First-principles data

rhombohedral ordered AlP$_{0.5}$As$_{0.5}$ (R3m) was studied in GGA-PBEsol (remark: without LO-TO splitting), where its top optical phonon equals 439 cm⁻¹.

Within PET-MAD-S 1.6 (machine-learned potential), orthorhombic Zr$_2$TiVSi$_4$ (Pmmm) (remark: without LO-TO splitting) is found to have a top optical phonon of 376 cm⁻¹.

When MnTe (F-43m) is measured, the highest zone-centre phonon is 190 cm⁻¹ (film, 17 K, Raman scattering). Within DFT-LDA, hexagonal MnTe (P6$_3$/mmc) (remark: without LO-TO splitting) is found to have a top optical phonon of 224 cm⁻¹.

When CdS (F-43m) is measured, the highest zone-centre phonon is 246 cm⁻¹ (film, 4.1 nm, 100 K, in situ resonant Raman). wurtzite CdS (P6$_3$mc) (+3% strain along [11$\bar{2}$0], no Poisson relaxation) was studied in Stillinger-Weber (force field) (remark: without LO-TO splitting), where its top optical phonon equals 375 cm⁻¹.

tetragonal La$_2$FeAlO$_6$ (P4/mmm) was studied in CHGNet 0.3.0 (machine-learned potential) (remark: without LO-TO splitting), where its top optical phonon equals 640 cm⁻¹.

tetragonal BePb$_4$SSe$_4$ (I4mm) was studied in PET-MAD-S 1.6 (machine-learned potential) (remark: without LO-TO splitting), where its top optical phonon equals 615 cm⁻¹.

SnSi5 (P3m1) (+2.4% biaxial strain in the (0001) plane) was studied in r²SCAN (remark: without LO-TO splitting), where its top optical phonon equals 488 cm⁻¹.

In the lab, unstrained ZnS (F-43m) shows a highest zone-centre phonon of 277 cm⁻¹ (Raman scattering at room temperature). Within GGA-PBE, 8H-ZnS (P6$_3$mc) (uniaxially strained by +3% along [0001]) (remark: without LO-TO splitting) is found to have a top optical phonon of 315 cm⁻¹.